Calculated properties

AM05 run on SrBi2Nb2O9 in Cmc21 finished: volume per atom = 14 Å³/atom [experimental value: volume = 13.53 Å³/atom (diffraction)]
PBE+D3 run on ferroelectric LiTaO3 finished: volume per atom = 11 Å³/atom [experimental value: volume = 10.57 Å³/atom (293 K, diffraction)]